First-principles data

PET-OMat-S (machine-learned potential) predicts that monoclinic TiTe3 in P21/m (remark: doubtful: it includes the strain energy of another functional's geometry) has a ΔEf of -0.49 eV atom⁻¹.

As measured, unstrained TiB2 (P6/mmm) has a band gap of 0 eV (a metal, no gap). HSE06 predicts that AlB2-type TiB2 in P6/mmm (+1.12% shear strain between [1-100] and [11-20]) has a calculated band gap of 0.00 eV.

PBEsol gives tetragonal Bi3O4I in P4/mmm an elastic stiffness c33 of 73.77 GPa, an elastic stiffness c44 of 27.28 GPa, a νH of 0.273, a speed of sound (longitudinal, polycrystalline) of 3.564 km s⁻¹, an aggregate shear-wave velocity VS of 1.991 km s⁻¹ and a θD^el of 248.2 K.

HSE06 gives monoclinic CdSn2O2Cl2 in C2/m a calculated band gap of 2.88 eV.

PBEsol gives orthorhombic NbW2CN2 in Amm2 an average volume per atom of 10.3 Å3/atom.

revTPSS predicts that tetragonal ScZrBi in I4/mmm (under biaxial strain of -4.5% in the (110) plane, other dimensions fixed) has a mean density of states in a window of roughly ±0.2 eV centred on EF of 0.950 states/eV per atom.

r²SCAN gives monoclinic ordered AuBSTe0.5Se0.5 in C2 an orientationally averaged effective hole mass (harmonic average) of 0.554 mₑ.

PET-OMat-S (machine-learned potential) gives C40 TiSi2 (ε = +1.5% along [1-100], all other strain components zero) a strain-induced change in total energy of 2.539 meV/atom and a uniaxial stress σ (positive in tension) of 3.762 GPa.

GLLB-SC gives Mg2HgZnTe4 in Pm a calculated smallest direct gap of 1.290 eV.

MACE-MPA-0 (machine-learned potential) gives InAl3AsPSb2 in I212121 an average volume per atom of 27.2 Å3/atom.

HSE06 predicts that orthorhombic CoNiAs in Pnma (remark: doubtful: it includes the strain energy of another functional's geometry) has a ΔEf of -0.13 eV atom⁻¹.

r²SCAN predicts that rhombohedral TaAlCo3Cu in R3m (remark: doubtful: it includes the strain energy of another functional's geometry) has a ΔEf of -0.12 eV atom⁻¹.

Measurements on C16H4Cl4N4 (P-1) at ambient pressure find a volume of 12.89 Å³/atom (296 K, diffraction). rVV10 predicts that triclinic C16H4Cl4N4 in P-1 (2 GPa) has an average volume per atom of 11.3 Å3/atom.

SOGGA11 gives tetragonal Ir5CoAl4 in P4/mmm a mean density of states in a window of roughly ±0.2 eV centred on EF of 0.490 states/eV per atom, a spin polarisation in the vicinity of the Fermi level of -56.77 % and a largest local spin magnetic moment μ_spin of 2.063 Bohr magnetons.

MACE-MPA-0 (machine-learned potential) predicts that monoclinic AgCu2AsSe3S in Cm has a lowest zone-center optical phonon frequency (negative if imaginary) of 40.30 cm⁻¹.

r²SCAN gives tetragonal Ca2TaO4 in I4/mmm (constrained to the Sr2TaO4 lattice) a mean density of states in a window of roughly ±0.2 eV centred on EF of 0.425 states/eV per atom.

EAM (force field) gives orthorhombic Ta3Pd in Cmmm (8 GPa) (remark: doubtful: it relaxed to a cell whose proportions differ from the given one's by over 8%) a K0 of 212 GPa.

PET-MAD-S 1.6+D3(BJ) (machine-learned potential) predicts that triclinic SrMg3PbN4 in P1 (P1-type order, 46% pairs of dissimilar atoms) has a K0 of 98 GPa.

r²SCAN predicts that orthorhombic ordered In0.8Al0.2P0.6Sb0.4 in Imm2 has an average volume per atom of 28.1 Å3/atom.

r²SCAN gives hexagonal Mg4Pt2GaGe in P-6m2 a mean density of states in a window of roughly ±0.2 eV centred on EF of 0.148 states/eV per atom.

PBEsol predicts that monoclinic CsPF4 in C2 has a ΔEf of -2.51 eV atom⁻¹.

r²SCAN+rVV10 predicts that monoclinic SnWSSe3 in Pm has an average nearest-neighbor distance at the 6-coordinate W site of 2.509 Å.

HSE06 predicts that orthorhombic Cd3MnS3Se in Amm2 (biaxial ε∥ = -1%, (001) plane) has a magnetic moment of 0.62 Bohr magnetons per atom.

PBEsol+D3 predicts that monoclinic CaZnAs in C2/m has a K0 of 64 GPa.